DFT results

Crystal & Space group & System & observed & Functional & Result \\
\hline
ordered W0.5Mo0.5S2 & - & freestanding sheet, using the WMoSe4 cell parameters & - & DFT-PBEsol & min. optical phonon freq. at Γ (imag. as negative) 133.1 cm-1 \\
Ni3Au3Sn2 & R3m & at 20 GPa & - & DFT-PBEsol & calculated E_gap 0.00 eV \\
wurtzite GaSb & P63mc & -2% biaxial strain in the (10-10) plane & unstrained GaSb (zincblende, F-43m): density 5610 kg/m³, or 5.61 g/cm³ (298 K) & DFT-PBEsol & lattice constant c 6.955 Å; density 5.730 g/cm³; average nearest-neighbour interatomic distance 2.618 Å; shortest bond length from Sb to its first coordination sphere 2.618 Å; longest Sb bond length in the first coordination shell 2.635 Å; (10-10) out-of-plane strain 1.322 % \\
HfZrSi2O8 & I-4m2 & -4.5% biaxial strain in the (110) plane & - & HSE06@PBE & calculated E_gap 6.86 eV \\
Cd3F2Br4 & I4/mmm & - & - & DFT (LDA) & average volume per atom 28.9 Å3/atom \\
ScIn2GaO6 & R3 & +2% uniaxial strain along [1-100], other dimensions held & - & SevenNet-l3i5+D3(BJ) (machine-learned potential) & ΔE vs. the undeformed cell 4.132 meV per atom; uniaxial stress (tension positive) 5.488 GPa \\
Mg3Cd3SeTe5 & P3m1 & +1.2% biaxial strain in the (10-10) plane & - & DFT-r2SCAN & reciprocal of the direction-averaged inverse hole effective mass 0.369 m0; ΔE vs. the undeformed cell 1.684 meV per atom; mean biaxial stress (tension positive) 0.726 GPa \\
tetragonal yttrium tantalate & P-4m2 & at 6 GPa & YTaO4 (C2/c) at ambient pressure: band gap 5.0 eV (transmittance) & DFT-PBE & calculated minimum direct energy gap 2.880 eV \\
monoclinic Al3B4N7 & Cm & at 2 GPa & - & rVV10 & reciprocal of the direction-averaged inverse hole effective mass 1.275 m0 \\
Bi2Al4O9 & Pbam & -1% uniaxial strain along [010] & unstrained Bi2Al4O9 (Pbam): volume 11.91 Å³/atom (300 K, diffraction) & PET-OMAD-S (machine-learned potential) & average volume per atom 11.9 Å3/atom \\
tetragonal PbSiS4 & I-4 & - & - & DFT-PBEsol & elastic stiffness c13 17.69 GPa; elastic stiffness c33 30.65 GPa; elastic stiffness c44 17.04 GPa \\
BiSbTe3 & - & sheet & - & HSE03 & E_vac − E_CBM 4.46 eV \\